Formula & Space group & Method & Remark & Formation energy from the elements [eV/atom] & experiment \\
\hline
ZrSi3C4 & P3m1 & DFT (PBE) & - & -0.13 & - \\
Cs2PbZnBr6 & Pmm2 & r²SCAN+rVV10 & - & -1.63 & - \\
cubic SnTiO3 & Pm-3m & DFT-LDA & - & -2.59 & - \\
InGaSSe & R3m & r²SCAN+rVV10 & doubtful: it includes the strain energy of another functional's geometry & -0.69 & - \\
Li3Ni3TeO8 & R-3m & PBE+U & - & -1.66 & - \\
Ni2Zn2PAs & P4mm & r2SCAN meta-GGA & doubtful: it includes the strain energy of another functional's geometry & -0.06 & - \\
Li3Ru3PdO8 & R-3m & DFT-LDA & doubtful: it includes the strain energy of another functional's geometry & -1.40 & - \\
Hf2ZrC2N & P3m1 & AM05 & - & -1.31 & - \\
Ca2Zr2Se3Te3 & Amm2 & DFT (PBEsol) & - & -1.14 & - \\
NaMgLaMoO6 & F-43m & DFT-LDA & doubtful: it includes the strain energy of another functional's geometry & -2.81 & - \\
Zr9V3ReSi & P6_3/mmc & DFT (PBE) & - & -0.19 & - \\
TaSi2 & P6/mmm & DFT (PBE) & doubtful: it includes the strain energy of another functional's geometry & 0.03 & TaSi2 (P6222): formation enthalpy = -28.466 kcal/mol (298 K) \\
In2Ga5N2Sb5 & Cm & DFT (PBEsol) & - & -0.02 & - \\
Ca2Hg2CTe & P-6 & r2SCAN meta-GGA & doubtful: it includes the strain energy of another functional's geometry & -0.06 & - \\
Ga3P2As & P-3m1 & PET-OMAD-S (machine-learned potential) & - & -0.07 & - \\
cubic AlAs & - & r²SCAN+D3(BJ) & doubtful: it includes the strain energy of another functional's geometry & -0.61 & formation enthalpy = -116.3 kJ/mol, or -0.6027 eV/atom (298.15 K) \\
Pd2Si3 & P-3m1 & LAK & doubtful: it includes the strain energy of another functional's geometry & 0.11 & - \\
InGaAsP & Cm & MACE-MPA-0 (machine-learned potential) & - & -0.29 & - \\
Hg6S5Se & P3m1 & PBE+D3(BJ) & - & -0.19 & - \\
TiTaVSi6 & P2 & r2SCAN meta-GGA & - & -0.47 & - \\
CaCdBiF & P4/nmm & optB88-vdW & - & -1.80 & - \\
Pb4PtO6 & R-3c & SevenNet-l3i5 (machine-learned potential) & - & -0.86 & - \\
Pb3Cd3STe5 & Pmmm & MACE-MPA-0 (machine-learned potential) & - & -0.32 & - \\
wurtzite GaN & P6_3mc & DFT (PBEsol) & - & -0.63 & formation enthalpy = -100 kJ/mol \\
BaCrSTe & Pmm2 & DFT (PBEsol) & - & -0.98 & - \\
CdZnS2 & P3m1 & PET-OMat-S (machine-learned potential) & - & -0.70 & - \\
Sn3Si & P6_3mc & DFT (PBE) & - & 0.12 & - \\
In2PAs & Cm & DFT (PBEsol) & - & -0.20 & - \\
MoVS2Se2 & P3m1 & PBE+D3(BJ) & - & -0.84 & - \\
CsAuO & Cmcm & MACE-MPA-0+D3(BJ) (machine-learned potential) & - & -0.84 & - \\
Mn3SnN & R-3m & DFT (PBE) & - & -0.19 & - \\
CsO3Cl & P21/m & DFT-LDA & - & -0.99 & CsO3Cl (R3m): formation enthalpy = -395.8 kJ/mol (single crystal, 298 K) \\